With DFT (PBE), we obtain for MgZn₅O₆ (P31m) a hole effective mass m_h* harmonically averaged over directions of 0.589 m_0, an arithmetic mean of the Voigt and Reuss shear moduli of 41.74 GPa, a VRH Young's modulus of 112.8 GPa, a C11 of 187.4 GPa and a C12 of 105.0 GPa.
Calculations on a neutral missing oxygen atom (3-fold site) in InAlO₃ (P6₃/mmc) (pure-element reservoirs, 30-atom supercell) with DFT (PBEsol) yield an E_form of 6.2 eV.
Calculations on GeHfN2O (Cm) with DFT (PBE) yield a calculated density of 6.085 g/cm3, an average distance from each atom to its closest neighbor of 1.872 Å, an a of 5.681 Å, a unit cell dimension b of 10.38 Å, a unit cell dimension c of 5.536 Å and a conventional unit-cell parameter β of 99.14 degrees.
With DFT (PBEsol), we obtain for boron incorporated on the carbon sublattice in Ti₂CN (R3̄m) (sublattice concentration 1/7) a density of states N(E) averaged over approximately E_F ± 0.4 eV of 0.302 states/eV per atom.
With DFT (PBEsol), we obtain for RuIrGaAl (P4mm) a formation enthalpy of -0.6 eV per atom.
In the lab, LiCl (rock salt, Fm-3m) shows a band gap of 9.4 eV (mostly low-temperature values). With PBE+D3(BJ), we obtain for LiCl (I4/mmm) a calculated band gap of 6.3 eV.
With DFT-LDA, we obtain for Fe substituting for Mo (site 2 of 2) in WMo2S6 (Cm) (1 in 6) (remark: doubtful: the moment doesn't fit the electron count, so bands are partly filled on this k-mesh) a net spin magnetisation per cell of 1.801 Bohr magnetons and a largest on-site spin moment of 1.023 Bohr magnetons.
As measured, Te (P3121) has a work function of 4.7 eV (contact potential). With DFT-LDA, we obtain for a trigonal Te(0001) slab (4.0-Å-thick slab) a work function of 4.4 eV.
Calculations on Fe₂AlGaF₁₀ (C2/m) with HSE06 hybrid DFT yield a largest on-site spin moment of 3.752 Bohr magnetons.
Calculations on the neutral lithium interstitial in Sc₂InN₃ (P3̄m1) (pure-element reservoirs, 48-atom supercell) with r2SCAN meta-GGA yield an E_form of 2.6 eV.
Calculations on a Ru₂NiSi₆(100) slab (Immm) (5.8-Å-thick slab) with r2SCAN meta-GGA yield a work function of 4.9 eV.
As measured, SnSe (Pnma) has a hole mass of 0.15 m_e (orthorhombic, density-of-states). With rev-vdW-DF2, we obtain for orthorhombic SnSe (Pnma) (remark: doubtful: differences from other cells or methods may come from unequal k-meshes, smearings or other settings) a hole effective mass m_h* harmonically averaged over directions of 0.263 m_0.
With DFT (PBE), we obtain for Ag₂CdO₄ (I4₁/amd) an a of 5.983 Å and a unit cell dimension c of 11.98 Å.
Calculations on a Ga₃PAsSb(112̄0) slab (P3m1) (4.1-Å-thick slab) with DFT (PBE) yield an electron affinity of 3.5 eV.
Calculations on a neutral missing strontium atom (site 3 of 3) in Sr₅CdO₆ (Pmmm) (pure-element reservoirs, 24-atom supercell) with DFT (PBE) (remark: doubtful: it includes the strain energy of another functional's geometry) yield an E_form of 7.7 eV.
With HSE06 hybrid DFT, we obtain for phosphorus incorporated on the selenium sublattice in InGaSSe (P6̄m2) (sublattice concentration 1/8) (remark: doubtful) a net spin magnetisation per cell of 0.500 Bohr magnetons and a largest on-site spin moment of 0.117 Bohr magnetons.
Calculations on an In₂AlAsSb₂(112̄0) slab (P3m1) (4.5-Å-thick slab) with DFT (PBE) yield an IP of 5.1 eV.
Calculations on a (100) film of NbWGe2Si2 (about 12 Å thick (on the ordered crystal's own axes), with Hf for the outermost Ge) with DFT-LDA yield a work function of 3.5 eV.
With PET-OMAD-S (machine-learned potential), we obtain for P substituting for Si (site 4 of 9) in GeSi9 (R3m) (1 in 27) an energy of substitution of 0.2 eV.
With rev-vdW-DF2, we obtain for a neutral W vacancy in NbWSe4 (P-6m2) (24-atom cell) a density of states N(E) averaged over approximately E_F ± 0.4 eV of 0.700 states/eV per atom.
With HSE06@PBE, we obtain for an ordered In₀.₅Ga₀.₅P(100) slab (Pmn2₁) (6.1-Å-thick slab) an IP of 5.9 eV.
Calculations on a neutral C vacancy (site 1 of 3) in Ta3Nb2C5 (C2/m) (30-atom cell) with DFT (PBEsol) yield an average outward displacement of the defect's nearest neighbors of 0.073 Å and a greatest distance moved by any host atom of 0.077 Å.
As measured, K2PdC2 (P-3m1) has an optical gap of 2.55 eV (at the absorption edge's inflection point, at an unstated temperature, by diffuse reflectance, on a powder). Calculations on K₂PdC₂ (P3̄m1) with PBE0@PBE yield a calculated widest gap in the density of states around E_F of 3.135 eV and a calculated energy gap between occupied and unoccupied states of 3.135 eV.
With DFT (PBE), we obtain for a CoPd₂Ni₃(010) slab (Amm2) (7.5-Å-thick slab) a surface energy per unit area of 1.8 J m-2.
With DFT (PBEsol), we obtain for Se substituting for P in WP (I41md) (1 in 18) an energy of substitution of 1.9 eV.
Calculations on hcp Re (P6₃/mmc) with DFT (PBE) yield a density of states N(E) averaged over approximately E_F ± 0.4 eV of 0.855 states/eV per atom.
With DFT-LDA, we obtain for ordered Hf₀.₇₅Zr₀.₂₅N (I4/mmm) a density of states N(E) averaged over approximately E_F ± 0.4 eV of 0.316 states/eV per atom.
With DFT (PBE), we obtain for a neutral lanthanum-on-indium antisite in LaIn₃ (Pm3̄m) (lanthanum-rich, 32 atoms/cell) an E_form of -0.2 eV.
With vdW-DF-C09, we obtain for a (110) film of GaP (roughly 8 Å in thickness, outermost P sites occupied by Sb) an IP of 4.0 eV.
Calculations on CoAu (P4/mmm) with RPBE yield a density of states N(E) averaged over approximately E_F ± 0.4 eV of 1.418 states/eV per atom, a spin polarization around the Fermi energy of -79.39 %, an arithmetic mean of the Voigt and Reuss shear moduli of 36.38 GPa, a VRH Young's modulus of 100.8 GPa, a largest on-site spin moment of 1.852 Bohr magnetons and a polycrystalline Poisson's ratio ν (Hill average) of 0.385.
Calculations on PdNiGeSi (Pmn21) with SevenNet-0 (machine-learned potential) (remark: doubtful: it relaxed to a cell whose proportions differ from the given one's by over 8%) yield an arithmetic mean of the Voigt and Reuss shear moduli of 29.41 GPa and a VRH Young's modulus of 82.44 GPa.
Calculations on an ordered Ga₀.₅Al₀.₅N(112̄0) slab (P3m1) (4.7-Å-thick slab) with HSE06@PBE yield an IP of 6.3 eV.